Simulation summary

| crystal | symmetry | experiment | method | spin magnetic moment of Co [μB] | spin magnetic moment of Ti [μB] |
|---|---|---|---|---|---|
| Heusler Co2TiSn | Fm-3m | ordered moment = 1.03 μB (for Co, Moment per Co) | vdW-DF3-opt2 | 1.04 | 0.02 |